First-principles data

We ran r2SCAN on ordered Mg<sub>0.5</sub>Hg<sub>0.5</sub>Se<sub>0.75</sub>S<sub>0.25</sub> (#6) and found that its atomic volume is 26.9 Å³ per atom.
We ran DD-r²SCANH on ordered Ga<sub>0.75</sub>Al<sub>0.25</sub>N (#156) (-2.4% biaxial strain in the (0001) plane) and found that its computed smallest direct gap is 4.256 eV. In the lab, Ga0.75Al0.25N (alloy, P63mc) shows a band gap of 3.95 eV (film, 106 nm, 300 K, spectroscopic ellipsometry).
We ran HSE06 on Sr3TiAl2O9 (P-3m1) (+1% biaxial strain in the (0001) plane) and found that its atomic volume is 11.4 Å³ per atom.
We ran PET-OMAD-S (machine-learned potential) on beta-CuPd (at 4 GPa) and found that its atomic volume is 12.7 Å³ per atom. Experimentally, CuPd (Pm-3m) at ambient pressure has a volume of 13.34 Å³/atom (diffraction).